Ti3C2Ge (P63/mmc), B substituting for C, 8.33% B by r2SCAN meta-GGA -> cell parameter a 3.103 Å, lattice parameter c 17.83 Å, average nearest-neighbor distance at the 6-coordinate dopant site 2.189 Å, change in cell volume per atom 0.730 %
2H-Ag(0001), film thickness 19.1 Å by r2SCAN meta-GGA -> work function φ 4.3 eV [measured: Ag (Fm-3m): work function = 4.3 eV (bulk)]
Hf3ZrO8 (P1) by TPSS (remark: doubtful: it includes the strain energy of another functional's geometry) -> enthalpy of mixing ΔH_mix from the P21/c end members HfO2 and ZrO2 0.656 meV/atom
PtSnS (P2_13), As_S defect, 1 out of 8 by DFT (PBE) (remark: doubtful: it includes the strain energy of another functional's geometry) -> ΔE_sub 1.0 eV
MgZn3O4 (Cm), Mn_Zn defect (site 1 of 3), -2.4% biaxial strain in the (11-20) plane, 1/12 doping by HSE06 hybrid DFT -> total spin moment m_s of the cell 5 μ_B, max. atomic spin moment m_s 3.966 μ_B
CuAu-ordered CuInS2, Co_Cu defect, 1 out of 8 by DFT (PBEsol) -> total spin moment m_s of the cell 2.074 μ_B, max. atomic spin moment m_s 1.587 μ_B
MgO (Fm-3m), (001) surface, 4.2 Å film by DFT-LDA -> ionization potential (IP) 5.6 eV [measured: MgO (Fm-3m): ionisation energy = 9.1 eV (UPS)]
cubic CdTe(110), film thickness 13.8 Å by PW91 -> ionization potential (IP) 5.3 eV [measured: ionisation energy = 5.8 eV ((110) face)]
TiGeSi(010) (Fdd2), film thickness 8.6 Å by PET-OMat-S (machine-learned potential) -> surface energy γ 1.5 J/m^2
MgZnSi2N4 (Pc) by DFT (PBE) (remark: doubtful: it includes the strain energy of another functional's geometry) -> ΔH_f -0.9 eV per atom
bcc In by r2SCAN meta-GGA -> cell parameter a 3.762 Å, D_calc 7.159 g/cm³, average distance from each atom to its closest neighbor 3.258 Å, smallest interatomic separation 3.258 Å [measured: In (distorted cubic close-packed, I4/mmm): density = 7.29 g/cm³ (298 K)]
CsRbSnI6 (F-43m) by DFT (PBEsol) -> D_calc 4.802 g/cm³, average distance from each atom to its closest neighbor 3.134 Å, cell parameter a 11.50 Å, mean Cs–neighbor distance (12 nearest neighbors) 4.065 Å, mean Rb–neighbor distance (12 nearest neighbors) 4.065 Å
rutile IrO2, Fe_Ir defect, 1 out of 8 by DFT (PBEsol) -> ΔE_sub -1.3 eV
SnCd2Se2Te(11-20) (P-3m1), film thickness 8.3 Å by PBE+D3 (remark: doubtful: it includes the strain energy of another functional's geometry) -> surface energy γ 0.6 J/m^2
Nb2O5(010) (Pmmn), film thickness 19.3 Å by BLYP (remark: doubtful: it includes the strain energy of another functional's geometry) -> surface energy γ 0.3 J/m^2
InAlN2(110) (I-42d), film thickness 8.3 Å by HSE06 hybrid DFT -> calculated minimum direct band gap 2.147 eV [measured: Al0.5In0.5N (alloy, wurtzite, P63mc): optical gap = 2.56 eV (film, sputtered on sapphire, degenerate n-type 10^20-10^21 cm-3, Burstein-Moss shifted)]
In2Ga2AlAs5(11-20) (R3m), film thickness 6.2 Å by DFT (PBEsol) -> calculated bandgap 0.3 eV
Pb, (0001)-oriented film, approximately 12 Å thick, with In on the outermost Pb sites by DFT (PBE) -> work function φ 4.1 eV
Li2CSe3 (P6_3/mcm), V_Se^{0} defect, calculated in a cell of 36 atoms by r2SCAN meta-GGA -> near-Fermi-level density of states (DOS, window half-width ≈ 0.4 eV) 0.104 states/eV per atom
Y2ScNbO7(010) (Cm), film thickness 9.6 Å by DFT (PBE) -> calculated minimum direct band gap 3.760 eV
vulcanite (CuTe), two-dimensional (2D) nanosheet, 4 layers thick by PBE+D3(BJ) -> near-Fermi-level density of states (DOS, window half-width ≈ 0.2 eV) 0.378 states/eV per atom
HfSn2S6 (C2/m) by DFT (PBE) -> calculated bandgap 0.6 eV
Nb6CN2 (P-3m1), neutral C vacancy, 36-atom cell, from the pure elements by DFT (PBE) (remark: doubtful: it includes the strain energy of another functional's geometry) -> ΔE_f 2.7 eV
ZrSSe (P3m1), V_S^{0} defect, 27-atom simulation cell, with respect to the elemental phases by r2SCAN+D3(BJ) -> ΔE_f 4.0 eV